How well do first-principles methods describe Sr3GaN3 (P63/m)?

### Volume
| source | value | notes |
|---|---|---|
| HSEsol | 18.56 Å³/atom | calculated |
| DFT (PBEsol) | 18.78 Å³/atom | calculated |
| hybrid DFT (HSE06) | 19.11 Å³/atom | calculated |
| r²SCAN+rVV10 | 18.93 Å³/atom | calculated |
| DFT (r2SCAN) | 19.17 Å³/atom | calculated |
| PBE+D3(BJ) | 18.98 Å³/atom | calculated |
| DFT (PBE) | 19.51 Å³/atom | calculated |
| PET-OMat-S (machine-learned potential) | 19.6 Å³/atom | calculated |
| PW91 | 19.58 Å³/atom | calculated |
| measured | 19.25 Å³/atom | 235 K, diffraction |

### Lattice constant c
| source | value | notes |
|---|---|---|
| DFT (PBEsol) | 5.371 Å | calculated |
| DFT (PBE) | 5.438 Å | calculated |
| measured | 5.41 Å | hexagonal, 235 K |

### Lattice constant a
| source | value | notes |
|---|---|---|
| DFT (PBEsol) | 7.518 Å | calculated |
| DFT (PBE) | 7.617 Å | calculated |
| measured | 7.584 Å | hexagonal, 235 K |

### Density
| source | value | notes |
|---|---|---|
| HSEsol | 4.79 g/cm³ | calculated |
| DFT (r2SCAN) | 4.64 g/cm³ | calculated |
| hybrid DFT (HSE06) | 4.65 g/cm³ | calculated |
| DFT (PBE) | 4.55 g/cm³ | calculated |
| r²SCAN+rVV10 | 4.7 g/cm³ | calculated |
| DFT (PBEsol) | 4.732 g/cm³ | calculated |
| measured | 4.616 g/cm³ | hexagonal, 235 K, calculated from X-ray cell |